DFT results

GeSb2Te4 [No. 166] by HSE06+D3 → computed least direct gap 0.18 eV, computed band gap with spin-orbit coupling 0.00 eV, density 6.78 g/cm³, energy above competing phases 0 meV/atom [observed: density 6.467 g/cm³ (stable, layered, calculated from lattice parameters)]
orthorhombic LaGaO3 by HSEsol → computed least direct gap 5.75 eV, computed band gap with spin-orbit coupling 5.66 eV, density 7.42 g/cm³, energy above competing phases -21 meV/atom [observed: band gap 4.4 eV, band gap 4.4 eV (orthorhombic perovskite), density 7.208 g/cm³ (perovskite, from unit-cell volume)]
zircon-type LuVO4 [I41/amd] by HSE06 → computed least direct gap 4.49 eV [observed: band gap 3.8 eV (single crystal)]
zirconium titanium oxide Zr2TiO6 [No. 60] by HSE06 → computed least direct gap 5.22 eV
Cu2CdGeTeSe3 [Cm] by HSE06 → computed least direct gap 0.81 eV, density 5.69 g/cm³, energy above competing phases 11 meV/atom
CaCO3 [No. 150] by HSE06 → computed least direct gap 7.41 eV
E-type Gd2Si2O7 [No. 62] by HSE06 → computed least direct gap 6.87 eV
CaAsP2 [No. 2] by HSE06 → computed least direct gap 0.36 eV, computed band gap with spin-orbit coupling 0.36 eV
barium indium oxide Ba2In2O5 [No. 46] by HSE06 → computed least direct gap 2.29 eV, computed band gap with spin-orbit coupling 2.29 eV, density 6.36 g/cm³, energy above competing phases -6 meV/atom [observed: optical gap 2.94 eV (at an unstated temperature, by diffuse reflectance spectroscopy, on a polycrystal)]
manganese titanium oxide Mn2Ti3O8 [No. 12] by HSE06 → computed least direct gap 3.00 eV
strontium niobium oxide SrNb2O4 [No. 57] by HSE06 → computed least direct gap 2.26 eV
Pb2MgTeO6 [No. 12] by r²SCAN+U → computed least direct gap 3.46 eV